{"compound": "rhombohedral PbMn4SeTe4", "space_group": "R3m", "method": "r2SCAN", "density of states within about 0.2 eV of the Fermi level [states/eV per atom]": 0.148, "spin polarisation near the Fermi level [%]": -65.94, "largest spin moment on one atom [μB]": 4.490}
{"compound": "Au2PdSn", "space_group": "Fm-3m", "system": "on the lattice of Au2NiSn", "method": "LDA", "density of states within about 0.2 eV of the Fermi level [states/eV per atom]": 0.371, "mean Fermi velocity [10⁵ m/s]": 9.326}
{"compound": "CuAlO2", "space_group": "P4/mmm", "method": "r²SCAN+rVV10", "remark": "doubtful", "density of states within about 0.2 eV of the Fermi level [states/eV per atom]": 0.197}
{"compound": "tetragonal TiWCo6", "space_group": "P4/mmm", "method": "BLYP", "density of states within about 0.2 eV of the Fermi level [states/eV per atom]": 0.884}
{"compound": "monoclinic ZrTiSe2Te2", "space_group": "P2/m", "system": "-2.4% biaxial strain in (001), no Poisson relaxation", "method": "PBE+D3(BJ)", "density of states within about 0.2 eV of the Fermi level [states/eV per atom]": 0.309, "energy relative to the unstrained cell [meV/atom]": 10.42, "mean in-plane stress, positive in tension [GPa]": -2.653}
{"compound": "monoclinic TaWMo6", "space_group": "Pm", "system": "(001) biaxial strain, ε = +0.5%", "method": "AM05", "density of states within about 0.2 eV of the Fermi level [states/eV per atom]": 0.540}
{"compound": "orthorhombic AuCuO4", "space_group": "Amm2", "method": "r2SCAN", "density of states within about 0.2 eV of the Fermi level [states/eV per atom]": 0.550}
{"compound": "trigonal CrWN2", "space_group": "P-3m1", "method": "PBE", "remark": "doubtful", "density of states within about 0.2 eV of the Fermi level [states/eV per atom]": 0.650, "mean Fermi velocity [10⁵ m/s]": 4.600}
{"compound": "cubic CrN", "method": "PBE", "remark": "not the ground state", "density of states within about 0.2 eV of the Fermi level [states/eV per atom]": 1.158, "mean Fermi velocity [10⁵ m/s]": 2.148, "spin polarisation near the Fermi level [%]": 71.54, "largest spin moment on one atom [μB]": 2.417, "experimental value": "ordered moment = 2.4 μB (for Cr, in the orthorhombic phase below the Néel point, by neutron diffraction)"}
{"compound": "Al2Cu", "space_group": "P-3m1", "system": "+1.5% uniaxial strain along [1-100]", "method": "revPBE", "density of states within about 0.2 eV of the Fermi level [states/eV per atom]": 0.248, "mean Fermi velocity [10⁵ m/s]": 10.28, "energy relative to the unstrained cell [meV/atom]": 1.147, "uniaxial stress, positive in tension [GPa]": 1.772}
{"compound": "trigonal VPt2S3Se3", "space_group": "P3m1", "method": "r2SCAN", "density of states within about 0.2 eV of the Fermi level [states/eV per atom]": 0.268, "spin polarisation near the Fermi level [%]": 71.12, "largest spin moment on one atom [μB]": 1.454}
{"compound": "rhombohedral ZrMoSi2", "space_group": "R-3m", "method": "PBE", "density of states within about 0.2 eV of the Fermi level [states/eV per atom]": 0.656, "mean Fermi velocity [10⁵ m/s]": 3.237, "shear modulus (Hill average) [GPa]": 43.14, "Young's modulus (Hill average) [GPa]": 117.4, "elastic constant C11 [GPa]": 206.4, "elastic constant C12 [GPa]": 94.55}
{"compound": "SrPb3", "space_group": "Pm-3m", "system": "+1% biaxial strain in the (111) plane", "method": "r2SCAN", "density of states within about 0.2 eV of the Fermi level [states/eV per atom]": 0.346, "energy relative to the unstrained cell [meV/atom]": 1.405, "mean in-plane stress, positive in tension [GPa]": 0.743}
{"compound": "Li2MgSn", "space_group": "Fm-3m", "system": "on the lattice of Li2MgPb", "method": "PBE+SOC", "density of states within about 0.2 eV of the Fermi level [states/eV per atom]": 0.260, "mean Fermi velocity [10⁵ m/s]": 7.552}
{"compound": "cubic NbWCo4", "space_group": "F-43m", "system": "+1.5% uniaxial strain parallel to [001]", "method": "PBEsol", "density of states within about 0.2 eV of the Fermi level [states/eV per atom]": 1.684, "spin polarisation near the Fermi level [%]": -8.09, "energy relative to the unstrained cell [meV/atom]": 1.912, "uniaxial stress, positive in tension [GPa]": 4.201}
{"compound": "SrHfTe6", "system": "sheet", "method": "r2SCAN", "density of states within about 0.2 eV of the Fermi level [states/eV per atom]": 0.340}
{"compound": "tetragonal Mn3Co3Pt2", "space_group": "P-4m2", "system": "+0.5% uniaxial strain parallel to [001]", "method": "PBE", "density of states within about 0.2 eV of the Fermi level [states/eV per atom]": 1.470, "spin polarisation near the Fermi level [%]": -7.52, "largest spin moment on one atom [μB]": 3.261, "energy relative to the unstrained cell [meV/atom]": 0.127, "uniaxial stress, positive in tension [GPa]": 0.554}
{"compound": "La2HfN2Te2", "space_group": "P-6m2", "method": "r2SCAN", "density of states within about 0.2 eV of the Fermi level [states/eV per atom]": 0.345}
{"compound": "orthorhombic NiAuSn8", "space_group": "C222", "system": "(001) biaxial strain, ε = -1%", "method": "optB88-vdW", "density of states within about 0.2 eV of the Fermi level [states/eV per atom]": 0.372}
{"compound": "HfV", "space_group": "P-6m2", "method": "LDA", "density of states within about 0.2 eV of the Fermi level [states/eV per atom]": 1.641, "mean Fermi velocity [10⁵ m/s]": 2.099, "spin polarisation near the Fermi level [%]": 37.11, "largest spin moment on one atom [μB]": 0.862}
{"compound": "tetragonal Ta3Al5", "space_group": "P4/mmm", "method": "PBEsol", "density of states within about 0.2 eV of the Fermi level [states/eV per atom]": 0.450}
{"compound": "CuCo2GaO4", "space_group": "C2/m", "system": "+0.8% biaxial strain in the (100) plane", "method": "LDA", "density of states within about 0.2 eV of the Fermi level [states/eV per atom]": 0.304, "energy relative to the unstrained cell [meV/atom]": 1.023, "mean in-plane stress, positive in tension [GPa]": 2.413}
{"compound": "hexagonal IrCuAl2", "space_group": "P6_3mc", "method": "PBEsol", "density of states within about 0.2 eV of the Fermi level [states/eV per atom]": 0.405}
{"compound": "tetragonal BaFeCoAs2", "space_group": "I-4m2", "system": "+2.4% biaxial strain in (100), no Poisson relaxation", "method": "PBE", "density of states within about 0.2 eV of the Fermi level [states/eV per atom]": 0.595, "energy relative to the unstrained cell [meV/atom]": 11.93, "mean in-plane stress, positive in tension [GPa]": 3.881}
{"compound": "C15 CaIr2", "method": "LDA", "density of states within about 0.2 eV of the Fermi level [states/eV per atom]": 1.015}
{"compound": "1T-TiSe2", "space_group": "P-3m1", "system": "-1.2% biaxial strain in the (0001) plane", "method": "r²SCAN+rVV10", "density of states within about 0.2 eV of the Fermi level [states/eV per atom]": 0.215, "mean Fermi velocity [10⁵ m/s]": 3.807, "energy relative to the unstrained cell [meV/atom]": 3.351, "mean in-plane stress, positive in tension [GPa]": -1.871}
{"compound": "trigonal GaAlNAs", "space_group": "P3m1", "system": "(0001) biaxial strain, ε = -1.6%", "method": "RPBE", "density of states within about 0.2 eV of the Fermi level [states/eV per atom]": 0.147}
{"compound": "PbCdTe2", "space_group": "R-3m", "system": "+1.5% biaxial strain in the (0001) plane", "method": "PBEsol", "remark": "doubtful", "density of states within about 0.2 eV of the Fermi level [states/eV per atom]": 0.117}
{"compound": "Ag", "method": "PBE", "density of states within about 0.2 eV of the Fermi level [states/eV per atom]": 0.274, "mean Fermi velocity [10⁵ m/s]": 13.96, "shear modulus (Hill average) [GPa]": 27.53, "Young's modulus (Hill average) [GPa]": 75.04, "elastic constant C11 [GPa]": 110.9, "elastic constant C12 [GPa]": 81.19, "experimental value": "shear modulus = 29 GPa (polycrystal, cast block, average over directions, torsion), Young's modulus = 78 GPa, C11 = 124 GPa (A1, single crystal, 298 K, adiabatic), C12 = 97.3 GPa (0 K, adiabatic)"}
{"compound": "orthorhombic CoCu3", "space_group": "Cmmm", "method": "PBE", "density of states within about 0.2 eV of the Fermi level [states/eV per atom]": 0.683, "spin polarisation near the Fermi level [%]": -48.57, "largest spin moment on one atom [μB]": 1.380}
{"compound": "tetragonal Rh3Ag3Sb2", "space_group": "P4mm", "method": "PBEsol", "density of states within about 0.2 eV of the Fermi level [states/eV per atom]": 0.574}
{"compound": "rhombohedral Hf2Zr3CN4", "space_group": "R-3m", "system": "+1% biaxial strain in (0001), no Poisson relaxation", "method": "r2SCAN", "density of states within about 0.2 eV of the Fermi level [states/eV per atom]": 0.316, "energy relative to the unstrained cell [meV/atom]": 4.358, "mean in-plane stress, positive in tension [GPa]": 5.999}